Calculated properties

Calculations on an isolated sheet of InGaSe2 (No. 160) (4 layers) with r2SCAN+SOC yield a calculated smallest direct gap of 0.876 eV.
Calculations on the bismuth(III) phosphate (001) surface (No. 63) (7.2 Å film) with HSE06@PBE yield a calculated smallest direct gap of 5.581 eV.
With PBE, we obtain for the aluminium oxide (100) surface (No. 60) (7.1 Å film) a calculated smallest direct gap of 3.977 eV. In experiments on bulk Al2O3 (α, R-3c), the band gap is 8.8 eV (direct).
With PBE, we obtain for the (10-10) surface of wurtzite HgTe (P63mc) (8.0 Å film) a calculated smallest direct gap of 0.715 eV. As measured, bulk HgTe (F-43m) has a band gap of 0 eV (a semimetal, at an unstated temperature).
Calculations on the bct carbon (101) surface (No. 139) (10.8 Å film, hydrogen-capped) with r2SCAN+D4 yield a calculated smallest direct gap of 3.484 eV. As measured, bulk C (diamond, Fd-3m) has a smallest direct gap of 7.5 eV (approximate).
With PBEsol, we obtain for the (100) surface of GeSiO4 (P-421m) (4.3 Å film) a calculated smallest direct gap of 3.268 eV.
With PBEsol, we obtain for the (10-10) surface of Mg2CdO3 (P-3m1) (5.4 Å film) a calculated smallest direct gap of 0.241 eV.
Calculations on ScSbSe2Te (No. 160) with HSE06 yield a calculated smallest direct gap of 0.755 eV.
Calculations on the Cs2PtC2 (11-20) surface (No. 164) (5.8 Å film) with r2SCAN yield a calculated smallest direct gap of 1.308 eV.
Calculations on the SnSiO4 (010) surface (No. 65) (6.4 Å film) with PBE0@PBE yield a calculated smallest direct gap of 4.114 eV.
Calculations on a sheet of Sn3GeO4 (P21) (1 layer) with revTPSS yield a calculated smallest direct gap of 2.529 eV.
Calculations on the silicon dioxide (110) surface (No. 20) (13.1 Å film) with HSE06@PBE yield a calculated smallest direct gap of 3.990 eV. As measured, bulk SiO2 (P42/mnm) has an optical gap of 8.75 eV (single crystal, 290 K, optical absorption threshold).
Calculations on a sheet of GeSb2S2Te2 (R3m) (2 layers) with r2SCAN+rVV10 (remark: doubtful) yield a calculated smallest direct gap of 0.590 eV.
With HSE06@PBE, we obtain for the magnesium telluride (10-10) surface (No. 186) (7.9 Å film) a calculated smallest direct gap of 2.913 eV. Experiment gives bulk MgTe (F-43m) a band gap of 3.5 eV (quoted in the Experimental column of Table 1).
With HSE06@PBE, we obtain for the aluminum antimonide (110) surface (13.2 Å film) a calculated smallest direct gap of 1.862 eV. Experiment gives bulk AlSb (F-43m) a smallest direct gap of 2.22 eV (300 K, optical).
With HSE06, we obtain for InN (F-43m) a calculated smallest direct gap of 0.518 eV. In experiments on it, the band gap is 0.61 eV (zincblende, direct).
Calculations on the rock-salt barium selenide (110) surface (13.9 Å film) with HSE06@PBE yield a calculated smallest direct gap of 2.653 eV. Experimentally, bulk BaSe (NaCl structure, Fm-3m) has a smallest direct gap of 3.66 eV (2 K, at X).
Calculations on a sheet of 1T-Sc2CCl2 (P-3m1) (2 layers) with r2SCAN yield a calculated smallest direct gap of 1.452 eV.
Calculations on MgZn4S5 (No. 82) with PBE0@PBE yield a calculated smallest direct gap of 4.334 eV.
With r2SCAN, we obtain for a (010) film of MgZn2O3 (about 15 Å thick ({110} on the underlying cubic axes), with Cd for the outermost Zn) a calculated smallest direct gap of 1.329 eV.
With r2SCAN, we obtain for the beta-pentalithium aluminate (010) surface (12.8 Å film) a calculated smallest direct gap of 3.740 eV.
Calculations on Y3AlO6 (No. 8) with PBE0@PBE yield a calculated smallest direct gap of 6.373 eV.
Calculations on the Ca2Si2As3Br3 (010) surface (No. 8) (4.1 Å film) with PBEsol yield a calculated smallest direct gap of 1.594 eV.
With r2SCAN+D3(BJ), we obtain for a sheet of α-SnO (P4/nmm) (4 layers) a calculated smallest direct gap of 2.072 eV. As measured, bulk SnO (P4/nmm) has a smallest direct gap of 2.5 eV.